First-principles data

| Compound | Space group | System | Functional | Calculated electronic band gap [eV] | measured |
|---|---|---|---|---|---|
| RhNi15Si8O32 | P-1, no. 2 | - | HSE06 | 2.61 | - |
| ungemachite (K3Na8Fe(NO3)2(SO4)6·6H2O) | - | - | r²SCAN+U+rVV10 | 2.53 | - |
| δ-SrSiO3 | - | - | HSE06 | 6.26 | - |
| SnBaK2Te4 | I-42m, no. 121 | - | HSE06 | 1.55 | - |
| Ba8Zn7TcC8O24F16 | Pm, no. 6 | - | HSE06 | 2.50 | - |
| LiCaAs | Pnma | - | HSE06 | 1.83 | - |
| LaRh3B2 | P6/mmm | - | PBEsol | 0.00 | band gap 0 eV (a metal, no gap) |
| Pd8Ca7GeTe8O48 | P3, no. 143 | - | r²SCANh | 2.30 | - |
| IrSnSe | P21/c, no. 14 | - | optB86b-vdW | 0.47 | - |
| Mg4Te3S | Pmm2, no. 25 | - | DD-r²SCANH with spin-orbit coupling | 3.29 | - |
| Ta2Mg3O8 | R-3m, no. 166 | - | HSE06 | 6.01 | - |
| NbTe5 | Cmcm, no. 63 | - | r2SCAN | 0.00 | - |
| In31SiN32 | Pm-3m, no. 221 | - | r²SCANh | 0.00 | - |
| Hg2SrO2Cl2 | P21/c, no. 14 | - | r2SCAN | 2.18 | - |
| BaCu3Sb2 | C2/m | - | r2SCAN | 0.00 | - |
| Sn4Ta5 | I4/m, no. 87 | - | r2SCAN | 0.00 | - |
| Th3CeO8 | R-3m, no. 166 | - | HSE06 | 3.67 | - |
| NbGe | Cmcm, no. 63 | - | r2SCAN | 0.00 | - |
| GaSr2BaO4F | I4/mcm, no. 140 | - | HSE06 | 5.72 | - |
| CdCuF4 | I4/mcm, no. 140 | - | HSE06 | 5.15 | - |
| HfTaCO | P21/m | no spin | r2SCAN | 0.00 | - |
| PtK2Te2 | Immm, no. 71 | - | HSE06 | 1.54 | - |
| NaTiTaSi2O8(SO4) | Cc | - | HSE06 | 5.13 | - |
| Y3LaO6 | Ia-3, no. 206 | start: r²SCAN | GW (G0W0 from r²SCAN) | 5.94 | - |